First-principles data

- La1 P3 Zn3 in P6_3/mmc: HSE theoretical smallest direct gap 1.76 eV, theoretical band gap with SOC 0.63 eV [expt.: band gap 0.4 eV (hexagonal ScAl3C3-type, powder, UV-Vis diffuse reflectance)]
- O5 Rh1 Sr2 Zn1 in Cmc2_1: HSE theoretical smallest direct gap 1.56 eV